## cubic ReO3 (Pm-3m), -3% biaxial strain in the (111) plane
AM05 results
mean atomic volume: 12.8 Å³/atom
observed: unstrained ReO3 (Pm-3m): volume = 13.02 Å³/atom (diffraction)

## rhombohedral B6P (boron subphosphide) (R-3m), +1.2% equibiaxial strain in (0001)
r²SCAN results
mean atomic volume: 8.9 Å³/atom